First-principles data

[DFT (PBEsol)] tetragonal CdSnTe4Zn2 (I-4), -1.5% strain applied along the [001] axis: lowest optical phonon frequency at Γ (imaginary shown as negative) = 25.70 cm⁻¹
[PET-OMat-S (machine-learned potential)] hexagonal GeNiTi (P-62m): mean atomic volume = 14.0 Å³ per atom
[hybrid DFT (HSE06)] cubic LuO2ScY6 (Fm-3m): density of electronic states g(E) within roughly 0.2 eV on either side of the Fermi level = 1.125 states/eV per atom
[PET-OMAD-S (machine-learned potential)] In5AsSb4 (R3m): lowest optical phonon frequency at Γ (imaginary shown as negative) = 25.33 cm⁻¹
[DFT (PBEsol)] orthorhombic NbSi2Ti (Pmn21): lowest optical phonon frequency at Γ (imaginary shown as negative) = 161.8 cm⁻¹, electron-phonon coupling constant λ = 0.362, electron MFP at 300 K = 6.076 nm
[r2SCAN+rVV10] orthorhombic Ge2SiSn2 (Imm2): formation energy from the elements = 0.09 eV/atom
[WC] NaAgTe (F-43m): calculated Eg^dir = 0.397 eV
[DFT-LDA] monoclinic CuMgNaSe2 (P2/c) (remark: doubtful: it includes the strain energy of another functional's geometry): formation energy from the elements = -0.75 eV/atom
[PBE0] tetragonal CaH6Mg2 (P4/mmm), in the unit cell of SrMg2H6 (remark: without LO-TO splitting): highest optical phonon frequency at Γ = 1599 cm⁻¹
[N12] rhombohedral FeLaO3 (remark: doubtful): mean atomic volume = 11.0 Å³ per atom [experimental value: FeLaO3 (Pnma): volume 12.10 Å³/atom (50 K, diffraction)]
[DFT-LDA] orthorhombic AgAlCaZn2 (Imm2): mean atomic volume = 18.4 Å³ per atom
[DFT (PBEsol)] monoclinic Pb6S2SeTe3 (C2/m): lowest optical phonon frequency at Γ (imaginary shown as negative) = 35.43 cm⁻¹, direction-averaged lattice contribution to the thermal conductivity at 300 K = 1.212 W/mK, κl,avg (300 K, no isotope scattering) = 1.213 W/mK